{"formula": "Mg4SSe3", "sg": "Cm", "xc": "MACE-MPA-0 (machine-learned potential)", "min. optical phonon freq. at Γ (imag. as negative) [cm-1]": 61.20}
{"formula": "Ga₂BN₂P", "sg": "Imm2", "xc": "LAK", "remark": "doubtful: it includes the strain energy of another functional's geometry", "E_f [eV/atom]": -0.49}
{"formula": "Y₃SbS₂", "sg": "Immm", "xc": "DFT (PBEsol)", "E_f [eV/atom]": -1.78}
{"formula": "Cd₅S₄Se", "sg": "Imm2", "xc": "HSE06 hybrid DFT", "theoretical smallest valence-to-conduction band gap at the same k-point [eV]": 1.861}
{"formula": "InGaP2O8", "sg": "C2", "xc": "r²SCAN+rVV10", "theoretical smallest valence-to-conduction band gap at the same k-point [eV]": 4.318}
{"formula": "Mg3ZnO4", "sg": "Pm-3m", "xc": "DFT-LDA", "theoretical energy band gap [eV]": 2.28}
{"formula": "cesium neodymium sulfide CsNdS₂", "sg": "P6₃/mmc", "case": "+3% biaxial (0001) strain at constant perpendicular cell length", "xc": "HSE06 hybrid DFT", "net spin moment [μB/atom]": 0.75}
{"formula": "GeClI", "sg": "Pnma", "xc": "rVV10", "remark": "without LO-TO splitting", "ω_max(Γ) [cm-1]": 261}
{"formula": "MoO2", "sg": "R3m", "lab value": "MoO2 (monoclinic, P21/c): highest zone-centre phonon = 740 cm⁻¹ (film, Raman spectroscopy)", "xc": "r²SCAN+D3(BJ)", "remark": "without LO-TO splitting", "ω_max(Γ) [cm-1]": 734}
{"formula": "W₂PtPd₃ intermetallic", "sg": "Pmm2", "xc": "EAM (force field)", "remark": "without LO-TO splitting", "ω_max(Γ) [cm-1]": 182}
{"formula": "Ta₃TiW₄ intermetallic", "sg": "P4/mmm", "xc": "vdW-DF3-opt1", "near-Fermi-level density of states (DOS, window half-width ≈ 0.2 eV) [states/eV per atom]": 0.946}
{"formula": "B₂Cl₃I₃", "sg": "P6̄", "xc": "rVV10", "E_f [eV/atom]": -0.73}
{"formula": "Li₃TaSe₂Te₂", "sg": "Cmm2", "xc": "HISS", "theoretical energy band gap [eV]": 3.10}
{"formula": "GeSi₂", "sg": "C2/m", "xc": "HSE06 hybrid DFT", "theoretical smallest valence-to-conduction band gap at the same k-point [eV]": 1.675}
{"formula": "yttrium silicide Y₂Si", "sg": "Cmcm", "xc": "r2SCAN meta-GGA", "near-Fermi-level density of states (DOS, window half-width ≈ 0.2 eV) [states/eV per atom]": 0.400, "direction-averaged ωp [eV]": 1.765, "orientationally averaged ρλ figure of merit [10⁻¹⁶ Ω m²]": 57.25}
{"formula": "copper gallium chloride CuGaCl₄", "sg": "I4̄", "case": "(001) in-plane biaxial strain of +1%", "lab value": "unstrained CuGaCl4 (P-42c): volume = 24.90 Å³/atom (288 K, diffraction)", "xc": "DFT (PBEsol)", "volume [Å^3/atom]": 25.5}
{"formula": "Ir₂InSn intermetallic", "sg": "P4/mmm", "xc": "HSE06 hybrid DFT", "C33 [GPa]": 310.9, "C44 [GPa]": 42.99, "VRH Poisson's ratio": 0.362, "longitudinal sound velocity vl (polycrystalline) [km s⁻¹]": 4.335, "aggregate shear-wave velocity VS [km s⁻¹]": 2.014, "Debye temperature from elastic constants [K]": 264.0}
{"formula": "Ba₄SrAu₂S₄O₄", "sg": "Immm", "xc": "DFT (PBEsol)", "remark": "doubtful: the cell and its end members may not have kept one structure", "excess enthalpy over a mechanical mixture of I4/mmm Ba₄SrAu₂O₈ and I4/mmm Ba₄SrAu₂S₈ [meV/atom]": 118.4}
{"formula": "Mo₃Co intermetallic", "sg": "Cmmm", "xc": "MACE-MPA-0 (machine-learned potential)", "min. optical phonon freq. at Γ (imag. as negative) [cm-1]": 95.37}
{"formula": "calcium rhodium gallium germanide CaRh₃GaGe", "sg": "P6̄m2", "xc": "PBEsol+DMFT", "theoretical energy band gap [eV]": 0.00}
{"formula": "cesium potassium silver telluride CsKAg₂Te₂", "sg": "P3̄m1", "xc": "r2SCAN meta-GGA", "remark": "without LO-TO splitting", "ω_max(Γ) [cm-1]": 131}
{"formula": "In₄AlN₂Sb₃", "sg": "R3m", "xc": "HSE06 hybrid DFT", "theoretical energy band gap [eV]": 0.00}
{"formula": "cesium lithium telluride CsLiTe", "sg": "P4/nmm", "xc": "DFT-LDA", "incompressibility [GPa]": 21}
{"formula": "Fe₂As₂O₇", "sg": "C2/m", "xc": "DFT (PBEsol)", "longitudinal sound velocity vl (polycrystalline) [km s⁻¹]": 6.168, "aggregate shear-wave velocity VS [km s⁻¹]": 2.710, "Debye temperature from elastic constants [K]": 398.7}
{"formula": "barium bismuth oxide Ba₂Bi₂O₅", "sg": "P2₁/c", "xc": "DFT-LDA", "E_f [eV/atom]": -2.26}
{"formula": "copper tin bromide Cu₂SnBr₆", "sg": "R3̄", "case": "at 4 gigapascals", "xc": "HSE06+D3", "volume change [%]": -16.59}
{"formula": "Li₂Sr₂PAs", "sg": "P6̄m2", "xc": "MACE-MPA-0 (machine-learned potential)", "volume [Å^3/atom]": 23.1}
{"formula": "AlZrTa intermetallic", "sg": "Cmme", "xc": "DFT (PBEsol)", "near-Fermi-level density of states (DOS, window half-width ≈ 0.2 eV) [states/eV per atom]": 1.049, "arithmetic mean of the Voigt and Reuss shear moduli [GPa]": 30.95, "Hill-averaged Young's modulus [GPa]": 85.64, "direction-averaged ωp [eV]": 4.891, "orientationally averaged ρλ figure of merit [10⁻¹⁶ Ω m²]": 9.404, "VRH Poisson's ratio": 0.383}
{"formula": "CsCl-type VRu", "lab value": "a = 2.99 Å (diffraction)", "xc": "r2SCAN meta-GGA", "a [angstrom]": 2.986, "density [g/cm³]": 9.478, "⟨dNN⟩ [angstrom]": 2.586, "average bond length from V to its 8 closest atoms [angstrom]": 2.586}
{"formula": "Fe₃Cd intermetallic", "sg": "Cmmm", "xc": "WC", "remark": "doubtful: a reported test of magnetic order or of stability may not show what is said of it", "net spin moment [μB/atom]": 1.87}
{"formula": "cadmium lead zinc selenide Cd₂Pb₂ZnSe₅", "sg": "R3m", "case": "using the Cd₂Hg₂ZnSe₅ cell parameters", "xc": "PET-MAD-S 1.6 (machine-learned potential)", "min. optical phonon freq. at Γ (imag. as negative) [cm-1]": -40.16}
{"formula": "HfZrAu₂ intermetallic", "sg": "Pmmm", "xc": "HSE06 hybrid DFT", "E_f [eV/atom]": -0.42}